Compound; Space group; Case; Method; Remark; Result; measured
stishovite (silicon(IV) oxide); P4_2/mnm; Cd_Si, 1 in 16; SevenNet-l3i5 (machine-learned potential); -; ΔE_sub 9.80 eV; -
Mg6Y2Zr; P6/mmm; -; HSE12s; -; calculated band-gap energy 0.00 eV; -
Cd3Hg2S8Zn3; P3m1; neutral Cd_Zn (site 3 of 3), 48-atom cell; DFT (PBEsol); -; "calculated maximum gap around the Fermi energy 0.560 eV; calculated E_LUMO − E_HOMO 0.560 eV"; -
BiKSe2; R3m; (11-20)-oriented surface, 6.3 Å film; PBEsol+D3(BJ); doubtful: it includes the strain energy of another functional's geometry; surface energy per unit area 0.80 J m⁻²; -
As3BiGa4; P-43m; -; DFT (PBEsol); -; E_form -0.17 eV/atom; -
NiO6Y2Zn; R-3; (11-20)-oriented surface, 5.4 Å film; DFT (r2SCAN); -; ionisation energy 6.39 eV; -
strontium metasilicate; Pm-3m; -; DD-r2SCANH; -; "calculated maximum gap around the Fermi energy 6.429 eV; calculated E_LUMO − E_HOMO 6.429 eV"; -
MoSSe3W; -; In_W in a sheet, 1 in 6; DFT (r2SCAN); doubtful; ionisation energy 5.50 eV; -
Cu5Ru; C2/m; (100)-oriented surface, 11.5 Å film; optB88-vdW; -; density of states within about 0.2 eV of the Fermi energy 0.514 states/eV per atom; -
AgAuInPd; I-4m2; (100)-oriented surface, 10.4 Å film; DFT (PBEsol); -; surface energy per unit area 1.17 J m⁻²; -
As2CuNiSr2; P-6m2; neutral C_i, 24-atom cell; PBEsol+DMFT; -; "largest screened d-shell local moment in the paramagnetic phase 0.243 μB; largest equal-time local magnetic moment of any d shell 0.974 μB"; -
indium(II) telluride; Fm-3m; Ta_In, 1 in 16; hybrid DFT (HSE06); -; density of states within about 0.4 eV of the Fermi energy 0.370 states/eV per atom; -
CoFe4Zr5; P4/mmm; (110)-oriented surface, 6.6 Å film; r2SCAN+rVV10; -; maximum atom-resolved spin moment 2.571 μB; -
AsTe2; C2/m; Br_Te (3-fold site), 1 in 24; optPBE-vdW; -; ΔE_sub -0.95 eV; -
AlNaS3SeZn2; Cm; -; DFT (r2SCAN); -; K0 60 GPa; -
ZnCo3Te4O12; P-1; -; DFT (r2SCAN); not the ground state; E_form -1.13 eV/atom; -
As3La8PSe4; R-3m; neutral P_As, 32-atom cell, from the pure elements; hybrid DFT (HSE06); doubtful: it includes the strain energy of another functional's geometry; formation energy E_f -0.04 eV; -
lithium tetrathiophosphate; I-42m; -; hybrid DFT (HSE06); -; hole effective mass (harmonic mean over directions) 1.262 mₑ; -
AgCu3; P4/mmm; (110) surface, 7.6 Å film; DFT (PBEsol); -; surface energy per unit area 1.50 J m⁻²; -
MoIr2Co; Cmcm; neutral Co vacancy, 32-atom cell, from the pure elements; PET-OMat-S (machine-learned potential); -; formation energy E_f 2.13 eV; -
chalcopyrite zinc tin nitride; -; -; hybrid DFT (HSE06); -; calculated minimum direct energy gap 1.231 eV; -
Zr3PdNiCuAl3; P-6; -; BEEF-vdW; -; volume per atom 17.0 Å^3/atom; -
zirconium(IV) oxide; C2/m; (110)-oriented surface, 9.0 Å film; DFT (PBEsol); -; calculated minimum direct energy gap 4.362 eV; bulk ZrO2 (monoclinic, P21/c): smallest direct gap 5.3 eV (electron energy loss spectroscopy)
TaNiSi; P-62m; neutral Si vacancy (next to 3 Ni and 6 Ta), 27-atom cell, from the pure elements; SevenNet-l3i5 (machine-learned potential); -; formation energy E_f 2.65 eV; -
Mn3Fe2Ge3; P63/mcm; Os substituting for Fe, 1 in 8; MACE-MPA-0 (machine-learned potential); -; ΔE_sub 0.63 eV; -
AuHfN; Pmmn; (100)-oriented surface, 9.2 Å film; DFT (LDA); -; density of states within about 0.2 eV of the Fermi energy 0.225 states/eV per atom; -
Mo3WAu8; Imm2; -; MACE-MPA-0 (machine-learned potential); -; volume per atom 16.8 Å^3/atom; -
InNiPdY; -; film, in (110) orientation,, about 9 Å thick, with Tl for the outermost In; hybrid DFT (HSE06); -; density of states within about 0.2 eV of the Fermi energy 0.438 states/eV per atom; -
GdB2; P6/mmm; -; TASK; -; "density of states within about 0.2 eV of the Fermi energy 0.327 states/eV per atom; average electron speed at the Fermi level 5.481 10⁵ m/s; spin polarization P close to the Fermi level -37.97 %; maximum atom-resolved spin moment 6.953 μB"; -
AsP; P3m1; neutral V_P, 36-atom cell, As-rich; HSE06+D3(BJ); doubtful: it includes the strain energy of another functional's geometry; formation energy E_f 2.29 eV; -
AgMo5; C2/m; -; DFT (PBEsol); -; E_form 0.29 eV/atom; -
K2O4OsRb; I-4m2; (100)-oriented surface, 6.3 Å film; DFT (PBEsol); -; ionisation energy 2.94 eV; -